Computed values

We ran HSE06 on KZnNpS3 in Cmcm and found that its calculated band gap is 1.69 eV.
When AgTaF₆ (silver hexafluorotantalate) in P4₂/mcm, No. 132 is calculated with HSE06, the calculated band gap is 5.53 eV.
We ran r2SCAN+rVV10 on MnMoS₄ (manganese tetrathiomolybdate) in Cmm2, No. 35 and found that its calculated band gap is 0.12 eV.
We ran HSE06 on Rb4Au2ICl in P2/m and found that its calculated band gap is 3.28 eV.
We ran r2SCAN on CsAg₂Se₂O₆ in P-1, No. 2 and found that its calculated band gap is 0.26 eV.
When Mg₃K₂RbH₉ in R-3m, No. 166 is calculated with HSE06, the calculated band gap is 3.88 eV.
We ran HSE06 on NbRb₃Te₂Se₂ in Fmm2, No. 42 and found that its calculated band gap is 2.11 eV.
We ran HSE06 on KCd(CO3)F in P-6c2 and found that its calculated band gap is 4.92 eV. In the lab, KCd(CO3)F (P-6m2) shows an optical gap of 5.46 eV (powder, UV-vis diffuse reflectance).
When Rb2HfCl4F2 in C2/m is calculated with HSE06, the calculated band gap is 5.69 eV.
We ran HSE06 on PtMnCl₆ in C2, No. 5 and found that its calculated band gap is 2.52 eV.
We ran r2SCAN+rVV10 on Au2Bi2Sb in R-3m and found that its calculated band gap is 0.00 eV.
We ran HSE06 on TiNb₂O₇ (titanium niobium oxide) in Cm, No. 8 and found that its calculated band gap is 2.79 eV.